First-principles data

[DFT (PBEsol)] CdHg2ZnS4 (Amm2), (100)-plane biaxial strain: +1.5%: mean atomic volume = 24.0 Å^3/atom
[DFT (PBE)] elpasolite Cs2NaBiF6 (Fm-3m): mean atomic volume = 20.4 Å^3/atom [experimental value: volume 19.40 Å³/atom (diffraction)]
[SevenNet-0 (machine-learned potential)] Pb2ZrSnO6 (I4/m), at 4 gigapascals: mean atomic volume = 13.9 Å^3/atom
[PBEsol+D3] β-InSe (P63/mmc): mean atomic volume = 29.0 Å^3/atom
[rev-vdW-DF2] indium nitride (F-43m): mean atomic volume = 15.9 Å^3/atom [experimental value: InN (P63mc): volume 15.39 Å³/atom (diffraction)]
[DFT-LDA] SbBN2 (R3m): mean atomic volume = 10.5 Å^3/atom
[DFT (PBE)] Hf3Si4Ge7 (Cm): mean atomic volume = 19.5 Å^3/atom
[DFT (PBEsol)] Ti2VCN2 (C2/m), Immm ordered phase: mean atomic volume = 9.2 Å^3/atom
[DFT (PBE)] BaCaZr2O6 (Amm2): mean atomic volume = 14.8 Å^3/atom
[MACE-MPA-0 (machine-learned potential)] SrTi2ZrO6 (P4/mmm), at 4 gigapascals: mean atomic volume = 11.6 Å^3/atom
[PET-MAD-S 1.6 (machine-learned potential)] Sc2AlN3 (P-3m1), +2% uniaxial strain along [11-20]: mean atomic volume = 10.4 Å^3/atom
[DFT (PBE)] PtNi3SiGe3 (Pm), (001)-plane biaxial strain: -0.8%: mean atomic volume = 14.2 Å^3/atom